The (11-20) surface of RbBrF2 [R-3m] (9.1 Å film) was studied in r2SCAN, where its E_vac − E_VBM equals 6.45 eV. A neutral H interstitial in Mn6CN2 [P-31m] (27-atom cell, from the pure elements) was studied in WC (remark: doubtful: it includes the strain energy of another functional's geometry), where its E_form equals -0.16 eV. Ta3Fe8Sn [No. 160] was studied in PET-OMat-S (machine-learned potential), where its ΔHf equals -0.16 eV atom⁻¹. a Mg3La4Sc(110) slab [No. 123] (film thickness 5.5 Å) was studied in HSE06 (remark: doubtful: it includes the strain energy of another functional's geometry), where its E_surf equals 0.84 J m⁻². WSi3O8 [No. 21] was studied in PBEsol, where its ΔHf equals -2.28 eV atom⁻¹. Within MACE-MPA-0 (machine-learned potential), Ni5PdGe3 [No. 38] is found to have a G_Hill of 47.66 GPa, a polycrystalline Young's modulus (Hill) of 130.2 GPa, a maximum zone-centre vibrational frequency of the computational cell of 268.8 cm^-1, a mixing energy relative to Pd2Ge and Ni2Ge in the P-62m structure of 34.60 meV atom⁻¹, a polycrystalline Poisson's ratio ν (Hill average) of 0.366 and a longitudinal wave velocity of the polycrystalline aggregate of 4.981 km/s. Within vdW-DF-C09, a CaLaCo4P4(101) slab [No. 123] (film thickness 14.2 Å) is found to have a total magnetic moment per atom of 0.10 Bohr magnetons per atom. Neutral V_S in CaSO4 [No. 88] (24-atom supercell, elemental reference states) was studied in HSE06 (remark: doubtful: it includes the strain energy of another functional's geometry), where its E_form equals 9.58 eV. a BaCuSF(100) slab [No. 129] (film thickness 12.1 Å) was studied in r2SCAN, where its calculated minimum vertical band gap equals 2.159 eV. As measured, bulk BaCuSF (P4/nmm) has a band gap of 3.2 eV (optical measurement). Within r2SCAN, C_N (next to 4 Sc and 1 Y) in YSc2N3 [No. 63] (1-in-18 replacement) is found to have a calculated maximum gap around the Fermi energy of 0.742 eV and a calculated occupied-unoccupied gap of 0.000 eV. Within r2SCAN, ordered BaMgSi0.25Ge0.75 [No. 6] is found to have a ΔHf of -0.55 eV atom⁻¹. Within LDA, a neutral Sn-on-Pt antisite (next to 4 Pd and 8 Pt) in Pt6PdSn [P4/mmm] (32-atom cell, from the pure elements) (remark: doubtful: it includes the strain energy of another functional's geometry) is found to have an E_form of -1.51 eV. Cd_Mg in ordered CaMg0.5Zn1.5 [No. 194] (1-in-6 replacement) was studied in LDA, where its D(E) averaged from about 0.4 eV below to about 0.4 eV above EF equals 0.539 states/eV per atom. a Fe4Ni5(100) slab [No. 139] (film thickness 7.5 Å) was studied in HSE06, where its total magnetic moment per atom equals 1.84 Bohr magnetons per atom. Within HSEsol, a (001)-cut slab of MgZrN2 (film thickness ca. 11 Å, Miller–Bravais indices {11-20} in the hexagonal parent, Cd substitution at the outermost Mg positions) is found to have an electron affinity (EA) of 2.16 eV. Within TM, NiPSe3 [No. 148] (remark: not the ground state) is found to have a total magnetic moment per atom of 0.40 Bohr magnetons per atom. Within r2SCAN, a Pd2AuBi(110) slab [No. 225] (film thickness 7.0 Å) is found to have an E_surf of 0.80 J m⁻². P substituting for S in Mg3S2Se [Immm] (1 in 18) was studied in PBEsol, where its total spin moment ms of the cell equals 1 Bohr magnetons and its largest single-site spin moment (m_max) equals 0.349 Bohr magnetons. Zr2Al3 [No. 43] was studied in r2SCAN+rVV10, where its D(E) averaged from about 0.2 eV below to about 0.2 eV above EF equals 0.519 states/eV per atom. Ti8Ni2CuAg [No. 139] was studied in r2SCAN, where its D(E) averaged from about 0.4 eV below to about 0.4 eV above EF equals 0.694 states/eV per atom, its G_Hill equals 55.87 GPa, its polycrystalline Young's modulus (Hill) equals 147.7 GPa, its mixing energy relative to Ti4NiCu and Ti4NiAg in the P4/mmm structure equals 12.83 meV atom⁻¹, its polycrystalline Poisson's ratio ν (Hill average) equals 0.322 and its longitudinal wave velocity of the polycrystalline aggregate equals 5.921 km/s. Within HSE06, S substituting for O (next to 2 Pt) in Ca2PtO4 [Pbam] (1 in 16) is found to have a calculated maximum gap around the Fermi energy of 2.546 eV and a calculated occupied-unoccupied gap of 2.546 eV. Li_Zn in Ca3Cu2Zn2Sb4 [No. 164] (1-in-6 replacement) was studied in HSE06, where its D(E) averaged from about 0.4 eV below to about 0.4 eV above EF equals 0.125 states/eV per atom. Zr3AlC2 MAX phase [No. 194] was studied in SCAN+rVV10, where its D(E) averaged from about 0.4 eV below to about 0.4 eV above EF equals 0.269 states/eV per atom. Within r2SCAN+SOC, a V4Rh(010) slab [No. 12] (film thickness 8.3 Å) is found to have a workfunction of 4.55 eV. a TaNb4Ga3(101) slab [No. 140] (film thickness 11.3 Å) was studied in r2SCAN, where its average nearest-neighbor distance equals 2.665 Å, its vertical distance between the film's topmost and bottommost nuclei equals 9.951 Å and its min. internuclear distance equals 2.567 Å. Neutral V_P (8-fold site) in Zr3Pd4P4 [No. 71] (33-atom supercell) was studied in r2SCAN, where its largest displacement of a host atom equals 0.696 Å. Within SG4, Sr3IrN3 [No. 176] (remark: doubtful: it includes the strain energy of another functional's geometry) is found to have a ΔHf of -0.48 eV atom⁻¹. a UCuGa(10-10) slab [No. 194] (film thickness 4.0 Å) was studied in LDA, where its total magnetic moment per atom equals 0.89 Bohr magnetons per atom. Within HSE06+D3(BJ), I_Se in 2Ha-TaSe2 (1-in-16 replacement) (remark: doubtful: the cells may differ in a second way, such as a distortion that only some of them made, so their differences needn't come from the stated change) is found to have a substitution energy of -0.37 eV. SrZrO3 [No. 74] was studied in WC (remark: doubtful: it includes the strain energy of another functional's geometry), where its ΔHf equals -3.40 eV atom⁻¹. Experimentally, SrZrO3 (orthorhombic perovskite, Pnma) has a formation enthalpy of -1768 kJ/mol (powder, 298.15 K, emf third-law analysis combined with binary oxide data). The (001) surface of Ni5GeAs2 [Immm] (11.2 Å film) was studied in r2SCAN+rVV10, where its workfunction equals 5.10 eV. Within r2SCAN, a (11-20)-cut slab of CaPtAl2 (≈9-Å-thick layer with the outermost Al substituted by Mg, indices in the ordered crystal's lattice basis) is found to have a D(E) averaged from about 0.2 eV below to about 0.2 eV above EF of 0.532 states/eV per atom.